{"compound": "titanium orthosilicate (TiSiO₄)", "space_group": "Cmmm, No. 65", "system": "+2% biaxial (001) strain at constant perpendicular cell length", "method": "DFT-PBE", "remark": "doubtful", "softest optical mode frequency at q = 0 (negative if unstable) [cm-1]": -116.2, "mean high-frequency relative permittivity": 5.821}
{"compound": "MoSeTe", "space_group": "P3̄m1, No. 164", "method": "DFT-PBE", "remark": "doubtful: it includes the strain energy of another functional's geometry", "heat of formation [eV atom⁻¹]": -0.41}
{"compound": "europium hexaboride (EuB₆)", "space_group": "Pm3̄m, No. 221", "method": "hybrid DFT (HSE06)", "largest local magnetic moment (spin contribution) [μB]": 6.664}
{"compound": "ordered Zr₀.₅Ti₀.₅SSe", "space_group": "P3m1, No. 156", "system": "-3% isotropic strain within the (0001) plane", "method": "MACE-MPA-0+D3(BJ) (machine-learned potential)", "mean atomic volume [Å³/atom]": 20.7}
{"compound": "PtCo₂IrSi₄", "space_group": "Pm, No. 6", "method": "DFT-PBEsol", "theoretical density [g/cm^3]": 9.871, "average nearest-neighbour interatomic distance [Å]": 2.316, "cell length a [Å]": 5.279, "unit-cell parameter b [Å]": 3.277, "lattice parameter c [Å]": 6.005, "conventional unit cell angle β [degrees]": 90.64}
{"compound": "SnTiSr₂O₆", "space_group": "P4/mmm, No. 123", "system": "under 3 GPa pressure", "method": "DFT-PBEsol", "softest optical mode frequency at q = 0 (negative if unstable) [cm-1]": -165.4}
{"compound": "K2NiF4", "space_group": "I4/mmm", "method": "PBE0", "largest local magnetic moment (spin contribution) [μB]": 1.774, "lab value": "ordered moment 2 μB (K2NiF4 type, for Ni)"}
{"compound": "PbTiSr₂O₆", "space_group": "P4/mmm, No. 123", "method": "DFT (LDA)", "conduction-band effective mass [mₑ]": 0.21}
{"compound": "VLiCs₂O₄", "space_group": "Cmc2₁, No. 36", "system": "+2% isotropic strain within the (001) plane", "method": "DFT-PBEsol", "mean atomic volume [Å³/atom]": 19.0, "lab value": "unstrained VLiCs2O4 (Cmc21): volume 19.02 Å³/atom (diffraction)"}
{"compound": "V₂FeMn₂O₈", "space_group": "Cmce, No. 64", "method": "PBE+U", "cell length a [Å]": 6.280, "unit-cell parameter b [Å]": 11.99, "lattice parameter c [Å]": 8.534}
{"compound": "Ca₂SbF", "space_group": "P4/mmm, No. 123", "method": "DFT-PBEsol", "bulk modulus B0 [GPa]": 49}
{"compound": "Hg₂CdS₃", "space_group": "Cm, No. 8", "system": "-3% biaxial (100) strain at constant perpendicular cell length", "method": "DFT-PBEsol", "average nearest-neighbour interatomic distance [Å]": 2.481, "minimum distance from S to its nearest neighbors [Å]": 2.478, "longest center-to-vertex distance in the S coordination polyhedron [Å]": 2.507}
{"compound": "TiTeSe", "space_group": "P3m1, No. 156", "system": "using the PdTeSe cell parameters", "method": "WC", "average Fermi velocity [10⁵ m/s]": 2.237}
{"compound": "Al₃GaIn₂Sb₆", "space_group": "P3m1, No. 156", "method": "DFT (r2SCAN)", "bulk modulus B0 [GPa]": 51}
{"compound": "BN", "space_group": "P-6m2", "method": "r2SCAN+rVV10", "mean atomic volume [Å³/atom]": 8.7, "lab value": "BN (F-43m): volume 5.91 Å³/atom (diffraction)"}
{"compound": "In5Ga2NAs6", "space_group": "R3m", "method": "PET-OMAD-S (machine-learned potential)", "mean atomic volume [Å³/atom]": 24.7}
{"compound": "LiCs₂SbCl₆", "space_group": "P4/mmm, No. 123", "system": "ordered P4/mmm structure with 33% unlike-atom pairs", "method": "LAK", "remark": "doubtful: it includes the strain energy of another functional's geometry", "ΔE vs. Fm3̄m order [meV atom⁻¹]": 75.58}
{"compound": "Pt₃FeB₂", "space_group": "Fmm2, No. 42", "method": "DFT (LDA)", "magnetic moment [μB per atom]": 0.42}
{"compound": "ordered In₀.₅Ga₀.₅S₀.₁₂₅Se₀.₈₇₅", "space_group": "P3m1, No. 156", "method": "r2SCAN+D3(BJ)", "orientationally averaged effective hole mass (harmonic average) [mₑ]": 0.440}
{"compound": "ordered Sc₀.₂₅Ga₀.₂₅Al₀.₅N", "space_group": "P4̄2m, No. 111", "system": "-1.6% isotropic strain within the (001) plane", "method": "DFT (LDA)", "theoretical band gap Eg [eV]": 3.08}
{"compound": "ZnGaAl", "space_group": "P4mm", "method": "DFT-PBE", "heat of formation [eV atom⁻¹]": 0.07}
{"compound": "GaSc₂YN₄", "space_group": "I4/mmm, No. 139", "method": "DFT-PBEsol", "mean atomic volume [Å³/atom]": 11.7}
{"compound": "Ti₂LaCsO₆", "space_group": "P4/mmm, No. 123", "method": "SevenNet-0 (machine-learned potential)", "remark": "without LO-TO splitting", "maximum zone-center phonon frequency (no LO-TO splitting) [cm-1]": 669}
{"compound": "ordered CdS₀.₁₂₅Se₀.₅Te₀.₃₇₅", "space_group": "P3m1, No. 156", "method": "DFT-PBE", "heat of formation [eV atom⁻¹]": -0.54}
{"compound": "InB₅N₆", "space_group": "R32, No. 155", "method": "optB88-vdW", "theoretical band gap Eg [eV]": 3.25}
{"compound": "bismuth trisulfide (Bi₂S₃)", "system": "two-dimensional (2D) nanosheet", "method": "DFT-PBEsol", "EA [eV]": 4.46}
{"compound": "ordered Cd₀.₅Zn₀.₅SnO₃", "space_group": "R3, No. 146", "method": "DFT-PBE", "mean atomic volume [Å³/atom]": 12.6}
{"compound": "NiAs-type PtSn", "space_group": "P63/mmc", "method": "rev-vdW-DF2", "density of states N(E) averaged over approximately EF ± 0.2 eV [states/eV per atom]": 0.398, "average Fermi velocity [10⁵ m/s]": 9.435}
{"compound": "boron orthophosphate (BPO₄)", "space_group": "I4̄, No. 82", "system": "under 15 GPa pressure", "method": "PBE0", "theoretical minimum direct band gap [eV]": 11.29}
{"compound": "cesium monoxide (Cs₂O)", "space_group": "R3̄m, No. 166", "system": "+4.5% shear deformation between [0001] and [11̄00]", "method": "revPBE+D3(BJ)", "conduction-band effective mass [mₑ]": 0.37}
{"compound": "SnGeN2", "space_group": "I-42d", "system": "at 8 GPa", "method": "DFT (r2SCAN)", "remark": "doubtful: the gap is so narrow that the bands may be crossed or inverted", "theoretical minimum direct band gap [eV]": 0.728}
{"compound": "IrZnAs₂", "space_group": "R3m, No. 160", "method": "MACE-MPA-0 (machine-learned potential)", "softest optical mode frequency at q = 0 (negative if unstable) [cm-1]": 39.42}